Computed values

compound, space group, case, theory, remark, result, observed
O6 Sr1 Te1 Zr1, P312, -, DFT (LDA), doubtful: it includes the strain energy of another functional's geometry, formation energy from the elements -2.69 eV per atom, -
elpasolite Cs2NaYbCl6, -, "+2.4% biaxial strain in the (001) plane, other dimensions held", TASK, doubtful, harmonic mean of the directional hole effective masses 2.344 mₑ, -
Al1 Ni12 Si3, P4/mmm, -, DFT-HSE06, -, density of states within about 0.4 eV of the Fermi energy 0.537 states/eV per atom, -
In5AsSb4, R-3m, at 2 GPa, DFT-r2SCAN, -, lattice parameter a 4.177 Å; c 52.24 Å; ρ_calc 7.171 g/cm3; nearest-neighbor distance averaged over all atoms 2.947 Å; shortest bond length from Sb to its first coordination sphere 2.977 Å; first-shell Sb bond distance (max.) 3.038 Å, -
Au1 Sr2 Zn1, P21/m, +0.75% biaxial strain in the (001) plane, DFT-PBEsol, -, density of states within about 0.2 eV of the Fermi energy 0.651 states/eV per atom; strain-induced change in total energy 0.447 meV per atom; average in-plane stress (σ_xx + σ_yy)/2 (tensile > 0) 0.290 GPa, -
C8H8N4O2, P21/c, at 0.5 GPa, rVV10, -, average volume per atom 8.5 Å^3/atom, "C8H8N4O2 (P21/c) at ambient pressure: volume 8.95 Å³/atom (100 K, diffraction)"
Mn2 Ni1 Pd1 Sb2, R3m, +2% biaxial strain in the (0001) plane, MACE-MPA-0 (machine-learned potential), -, average volume per atom 19.2 Å^3/atom, -
MnFePt2Ni4, Pmm2, -, r2SCAN-L, doubtful: it includes the strain energy of another functional's geometry, formation energy from the elements -0.20 eV per atom, -
Ir1 Pd3 Y2, R-3m, -, DFT (LDA), doubtful: it includes the strain energy of another functional's geometry, formation energy from the elements -0.76 eV per atom, -
Al1 Mo2 Ti3, P4/mmm, -, DFT (LDA), -, density of states within about 0.2 eV of the Fermi energy 1.045 states/eV per atom, -
Cs2 F6 Pd1, Fm-3m, on the lattice of Fr2PdF6, DFT-r2SCAN, doubtful, harmonic mean of the directional hole effective masses 7.376 mₑ, -
MnCo5Ga6, Cmmm, on the lattice of MnCo5Al6, DFT-PBEsol, -, density of states within about 0.4 eV of the Fermi energy 0.630 states/eV per atom; near-E_F spin polarization -29.41 %; maximum site-projected spin moment 1.354 Bohr magnetons, -
NaLiNb2S4, P-3m1, -, DFT-PBEsol, -, harmonic mean of the directional hole effective masses 0.610 mₑ; polycrystalline shear modulus in the Voigt-Reuss-Hill approximation 57.64 GPa; Young's modulus (Voigt–Reuss–Hill average) 141.5 GPa; elastic stiffness coefficient c11 188.6 GPa; elastic stiffness coefficient c12 53.26 GPa, -
Cu1 Sb1 Sr2, Fm-3m, -, PET-OMat-S (machine-learned potential), -, polycrystalline shear modulus in the Voigt-Reuss-Hill approximation 19.13 GPa; Young's modulus (Voigt–Reuss–Hill average) 48.15 GPa; elastic stiffness coefficient c11 64.99 GPa; elastic stiffness coefficient c12 17.34 GPa; elastic stiffness coefficient c44 16.51 GPa; ν_VRH 0.259, -
Al5 Ir1 Ta2, C2/m, +3.6% uniaxial strain along [010], DFT-HSE06, -, density of states within about 0.2 eV of the Fermi energy 0.418 states/eV per atom; strain-induced change in total energy 14.17 meV per atom; axial stress under uniaxial loading (tensile positive) 7.517 GPa, -
Ag3 Cu1 La1 Si2, Amm2, -1.5% biaxial strain in the (001) plane, DFT-PBEsol, doubtful, strain-induced change in total energy 2.976 meV per atom, -
Rh4 Ru1, R-3m, on the lattice of Rh4Ni, HSEsol, -, density of states within about 0.2 eV of the Fermi energy 0.831 states/eV per atom, -
Ag4 Ge1 S6 Si1, P1, -2% uniaxial strain along [100], MACE-MPA-0 (machine-learned potential), -, average volume per atom 22.2 Å^3/atom, -
β-MgMoO4, C2/m, -, DFT-r2SCAN, -, electron band mass 3.38 mₑ, -
Fe2Si, P-3m1, -1.6% uniaxial strain along [0001], OFR2, -, density of states within about 0.2 eV of the Fermi energy 0.460 states/eV per atom; near-E_F spin polarization 78.71 %; maximum site-projected spin moment 2.563 Bohr magnetons, -
C3H3IN2O3, P21/m, -, r2SCAN+D3(BJ), -, bulk modulus K 11 GPa, -
MoGe2, P6222, -0.75% biaxial strain in the (0001) plane, DFT-r2SCAN, -, lattice parameter a 4.770 Å; c 6.797 Å; ρ_calc 8.973 g/cm3; nearest-neighbor distance averaged over all atoms 2.651 Å; shortest bond length from Mo to its first coordination sphere 2.652 Å; first-shell Mo bond distance (max.) 2.756 Å, "unstrained MoGe2 (β, MoSi2 type, I4/mmm): density 8.91 g/cm³ (calculated from X-ray cell)"
S2 Si1, P6322, -, DFT-r2SCAN, -, average volume per atom 28.1 Å^3/atom, S2 Si1 (I-42d): volume 21.34 Å³/atom (diffraction)
Co5 Hf6 Mo1, Immm, on the lattice of Ti6MoCo5, DFT-r2SCAN, "doubtful: a missing or small moment may come from starting with too little spin, or none", density of states within about 0.4 eV of the Fermi energy 0.707 states/eV per atom, -
Au3 Na1 Te4 Zr1, P-42m, -3.6% biaxial strain in the (100) plane, DFT-r2SCAN, -, strain-induced change in total energy 15.67 meV per atom; average in-plane stress (σ_xx + σ_yy)/2 (tensile > 0) -2.322 GPa, -
Co4 Cu1 Pt5, P4/mmm, +3% biaxial strain in the (001) plane, DFT-r2SCAN, -, net magnetic moment μ 1.04 μ_B/atom, -
Ru9Pt, P-6m2, -, optB88-vdW, -, density of states within about 0.2 eV of the Fermi energy 0.874 states/eV per atom, -
Co2 Ga1 Ge1, Fm-3m, +2.25% uniaxial strain along [111], SCAN, -, density of states within about 0.2 eV of the Fermi energy 0.318 states/eV per atom; Fermi-surface average of v_F 6.203 10⁵ m/s; near-E_F spin polarization 23.18 %; maximum site-projected spin moment 0.825 Bohr magnetons; strain-induced change in total energy 1.665 meV per atom; axial stress under uniaxial loading (tensile positive) 2.187 GPa, -
P2 Sc1 Ta1, P4/mmm, -, DFT-r2SCAN, -, average volume per atom 17.0 Å^3/atom, -
Zn6STe5, P3m1, -, PET-OMat-S (machine-learned potential), -, average volume per atom 28.0 Å^3/atom, -
Ge8Cd2SeS5Te4, Cm, -, HISS, -, calculated VBM–CBM gap 1.19 eV, -
Al4 Ga1 P5, I-4, -, DFT-PBEsol, doubtful, electron band mass 0.32 mₑ, -